Crystal & Space group & Case & Method & Remark & Result & experimental value \\
\hline
MgRhZn & No. 6 & - & GGA-PBEsol & - & room-temperature resistivity 9.0 μΩ cm & - \\
BeAg2PbTe4 & I-42m & - & GGA-PBEsol & - & K$_0$ 47 GPa & - \\
BeZnSe2 & P-4m2 & -2% uniaxial strain along [001] & HSE & - & theoretical bandgap 3.54 eV & - \\
Al3P2Sb & Cm & - & HISS & - & theoretical bandgap 1.43 eV & - \\
VNb$_6$In & No. 200 & - & SevenNet-0 (machine-learned potential) & - & aggregate compressional wave velocity V$_P$ 5.014 km/s; S-wave velocity of the polycrystalline material 2.278 km/s; Debye temperature derived from elastic moduli 290.3 K & - \\
YVO4 & P4/nbm & - & r²SCAN & - & D$_{calc}$ 4.829 g/cc; average nearest-neighbor distance ⟨d$_{NN}$⟩ 1.837 Å; unit-cell parameter a 5.442 Å; c 4.734 Å; minimum V–neighbor distance d$_{min}$ 1.730 Å & YVO4 (I41/amd): density = 4.22 g/cm³ (298 K) \\
Mo$_2$N & No. 58 & - & HSE & - & electronic density of states near the Fermi level (within about 0.2 eV) 0.510 states/eV per atom & - \\
Rh$_4$As$_4$SeS$_3$ & No. 146 & - & r²SCAN & - & theoretical bandgap 1.28 eV & - \\
TiWS$_2$Se$_2$ & No. 164 & P = 6 GPa & rev-vdW-DF2 & - & electronic density of states near the Fermi level (within about 0.2 eV) 0.324 states/eV per atom & - \\
Cs$_2$AgBiBr$_6$ double perovskite & - & (001) in-plane biaxial strain of +1% & PET-OMat-S (machine-learned potential) & - & E$_{strained}$ − E$_{unstrained}$ 0.548 meV atom⁻¹; half-trace of the in-plane stress tensor (compression negative) 0.249 GPa & - \\
RbSrBiBr6 & P312 & - & GGA-PBEsol & - & theoretical bandgap 3.59 eV & - \\
KNaCu2Br4 & I222 & - & GGA-PBEsol & - & conduction-band effective mass 0.61 mₑ & - \\
BaSrGeSe$_4$ & No. 6 & - & r²SCAN & - & reciprocal of the direction-averaged inverse hole effective mass 0.497 mₑ; largest normal-mode wavenumber at the simulation cell's Brillouin-zone center 297.2 1/cm & - \\
HfTi$_3$C$_2$N$_2$ & No. 139 & - & HSE & - & ΔE$_f$ -1.41 eV per atom & - \\
anatase (TiO$_2$) & - & (100) biaxial strain, ε$_∥$ = +2%, ε$_⊥$ = 0 & HSE06+BSE & - & binding energy of the lowest Q = 0 exciton 0.341 eV; energy of the first bright exciton 3.524 eV; index of refraction n at a wavelength of 589 nm accounting for electron-hole attraction 2.580 & TiO2 (I41/amd): exciton binding = 0.18 eV (for the direct exciton, relative to the direct gap, at 20 K, by photoemission and ellipsometry, on an n-doped single crystal); unstrained TiO2 (anatase, I41/amd): refractive index = 2.52 (mean index) \\
Nb2InC & R-3m & - & LDA (VWN) & - & electronic density of states near the Fermi level (within about 0.2 eV) 0.484 states/eV per atom; ⟨v$_F$⟩ 4.442 10⁵ m/s & - \\
SrAl$_2$B$_2$O$_7$ & No. 155 & lattice fixed to that of CaAl$_2$B$_2$O$_7$ & r²SCAN & - & theoretical minimum vertical band gap 5.475 eV & - \\
RhPdO$_2$ & No. 166 & [11$\bar{2}$0] axis strained by -3%, remaining dimensions unchanged & PET-OMat-S (machine-learned potential) & without LO-TO splitting & maximum zone-center phonon frequency (no LO-TO splitting) 662 1/cm & unstrained RhPdO2 (delafossite, R-3m): highest zone-centre phonon = 664 cm⁻¹ (A1g, highest of Raman-active modes only, Raman scattering) \\
InSiO$_3$ & No. 162 & - & r²SCAN & - & D$_{calc}$ 4.696 g/cc; average nearest-neighbor distance ⟨d$_{NN}$⟩ 1.763 Å; unit-cell parameter a 5.198 Å; c 5.769 Å; average distance d$_{avg}$ from Si to the 3 nearest atoms 1.661 Å & - \\
CuAl$_4$InO$_8$ & No. 160 & - & HSE & - & ΔE$_f$ -2.43 eV per atom & - \\
AgSnSb & No. 216 & [001] axis strained by +2.25%, remaining dimensions unchanged & HISS+SOC & - & theoretical bandgap 0.00 eV & - \\
Mn$_2$FePt$_9$ & No. 164 & - & HSE & - & theoretical bandgap 0.00 eV & - \\
InGa$_4$As$_2$Sb$_3$ & No. 44 & (001) in-plane biaxial strain of -1% & GGA-PBEsol & - & volume per atom 26.9 Å³/atom & - \\
MgAs$_2$ & No. 11 & - & GGA-PBEsol & - & electronic density of states near the Fermi level (within about 0.2 eV) 0.204 states/eV per atom & - \\